Calculated properties

Q: What does PBEsol give for KVOSe [Pmm2]?
A: The magnetic moment is 0.5 μB/atom.

Q: What does r2SCAN+rVV10 give for nickel phosphorus triselenide [R3] (biaxially strained by -1.5% in the (0001) plane)?
A: The magnetic moment is 0.0 μB/atom.

Q: What does PBE give for MnWSn [P63/mmc]?
A: The magnetic moment is 0.7 μB/atom.

Q: What does PBEsol give for TiOF [R-3m]?
A: The magnetic moment is 0.3 μB/atom.

Q: What does PBEsol give for TaRuCoNi [F-43m]?
A: The magnetic moment is 0.5 μB/atom.

Q: What does PBE give for orthorhombic yttrium chromite ((110)-layered antiferromagnetic order)?
A: The magnetic moment is 0.0 μB/atom.

In experiments on EuRu4Sb12 (Im-3), the saturation moment per atom is 0.4294 μB (1.8 K, magnetisation).
Task: estimate the PBE+U result for EuRu4Sb12 [Im-3].
Answer: magnetic moment 0.4 μB/atom

Task: estimate the r2SCAN result for CoCu [R-3m].
Answer: magnetic moment 0.9 μB/atom

Task: estimate the PBE+U result for Sr3MnPtO6 [R-3c].
Answer: magnetic moment 0.0 μB/atom

Q: What does HSE06 give for SbFeO3 [R3m]?
A: The magnetic moment is 0.0 μB/atom.

Task: estimate the r2SCAN result for SrCuVF6 [P-31c].
Answer: magnetic moment 0.2 μB/atom

Q: What does WC give for Sr2MnS4 [I4/mmm]?
A: The magnetic moment is 0.5 μB/atom.

Task: estimate the PBE result for ordered Cd0.5Zn0.5MnTe2 [R3m] (uniaxial [11-20] strain of +0.8%).
Answer: magnetic moment 1.2 μB/atom

Task: estimate the LDA result for CrCTe [Pmn21] (biaxially strained by -2% in the (010) plane).
Answer: magnetic moment 0.7 μB/atom

Q: What does r2SCAN give for SrFe2ZrO6 [R32]?
A: The magnetic moment is 0.9 μB/atom.

As measured, FeCo (Pm-3m) has a saturation moment per atom of 2.5 μB (0 K).
Q: What does PBE give for B2 FeCo [Pm-3m]?
A: The magnetic moment is 2.3 μB/atom.

Task: estimate the PBE result for KLaRu2O6 [P4/mmm].
Answer: magnetic moment 0.1 μB/atom

Task: estimate the r2SCAN result for Fe2PtCo [Pmmm].
Answer: magnetic moment 2.0 μB/atom

Q: What does r2SCAN give for FePtNi [P3m1] (-1% biaxial strain in the (0001) plane)?
A: The magnetic moment is 1.3 μB/atom.

Task: estimate the PBEsol result for a nanosheet of HfVS4.
Answer: magnetic moment 0.2 μB/atom

Task: estimate the HSEsol result for FeCoF4 [Cmmm].
Answer: magnetic moment 0.2 μB/atom

Task: estimate the PBEsol result for MnMg4S5 [P3m1].
Answer: magnetic moment 0.5 μB/atom

Task: estimate the PBEsol result for a sheet of Ge2MoCrS6 (remark: not the ground state).
Answer: magnetic moment 0.5 μB/atom

Task: estimate the PBEsol result for iron diboride [P6/mmm] (uniaxial [0001] strain of +2.4%).
Answer: magnetic moment 0.2 μB/atom